Calculated properties

Formula & Space group & Case & Method & Remark & Result & expt. \\
\hline
AlVMoO4 & Imma & - & r²SCAN+U & - & total magnetic moment per atom 0.00 Bohr magnetons per atom & - \\
Ba3B2 & I4/mmm & - & r²SCAN & the magnetic order is undecided & total magnetic moment per atom 0.03 Bohr magnetons per atom & - \\
ordered BaTe0.2S0.8 & P6_3/mmc & - & r²SCAN+rVV10 & - & calculated band gap 1.62 eV & - \\
Ca3Ag4Si3 & Cm & - & r²SCAN & - & total magnetic moment per atom 0.00 Bohr magnetons per atom & - \\
Mg2Nb3W5 & P4/nmm & - & r²SCAN & - & cell volume per atom 17.7 Å^3/atom & - \\
CaLa3Mg5 & R-3 & - & r²SCAN & - & formation energy per atom -0.10 eV per atom & - \\
ordered Sc0.4Ga0.6N & Pmn2_1 & - & r²SCAN & - & formation energy per atom -1.15 eV per atom & - \\
Nb2VMn3(21-31) slab & R-3m & - & r²SCAN & - & vacuum work function 3.89 eV & - \\
B1 YN & - & - & HSE & - & calculated band gap 1.10 eV & band gap 1.5 eV \\
GeBAsO6 & Cc & - & r²SCAN & - & B0 56 GPa & - \\
Sr3GaSb3 & P2_1/c & NM calculation & r²SCAN & - & cell volume per atom 34.1 Å^3/atom & Sr3GaSb3 (P21/c): volume 33.64 Å³/atom (diffraction) \\
Ti4MnC5 & I4/m & (001) surface & r²SCAN & - & vacuum work function 4.56 eV & - \\
Sr3La2Sb4 & P6_3/mmc & - & r²SCAN & - & formation energy per atom -1.20 eV per atom & - \\
Ba(O2)3 & C2/c & - & r²SCAN & - & stabilization energy of the best altermagnetic state over the best non-altermagnetic state -2.1 meV per magnetic atom & - \\
ScAu2Zn(110) slab & Fm-3m & - & r²SCAN & - & vacuum work function 4.09 eV & - \\
TiCrSi2 & Pbam & - & r²SCAN & - & crystallographic density Dx 4.86 g/cm3; signed distance to the hull of all other phases (positive above) 50 meV per atom; energy of cohesion 4.87 eV per atom; total density of states (TDOS) at EF 0.53 per eV per atom & - \\
Co2Ni13 & P-1 & - & r²SCAN & - & shear modulus G 108 GPa; Young's modulus 279 GPa & - \\
BaCo3(P2O7)2 & P21/c & - & r²SCAN+U & - & cell volume per atom 12.1 Å^3/atom & volume 11.99 Å³/atom (293 K, diffraction) \\
Cs4Cu5Al3F24 & C2/m & - & r²SCAN+U & - & crystallographic density Dx 4.42 g/cm3 & - \\
TaW2 & Fd-3m & - & r²SCAN & - & formation energy per atom 0.07 eV per atom & - \\
Cu2SO4 & Fddd & - & r²SCAN+rVV10 & - & crystallographic density Dx 4.36 g/cm3; energy of cohesion 4.25 eV per atom & density 3.605 g/cm³ \\
KTi2F7 & I4/mmm & - & r²SCAN+U & - & cell volume per atom 12.7 Å^3/atom & - \\
Cr2Zn & P-3m1 & (21-31) surface & r²SCAN & - & vacuum work function 3.84 eV & - \\
La2Co2In & Cmmm & - & r²SCAN & - & cell volume per atom 24.0 Å^3/atom & - \\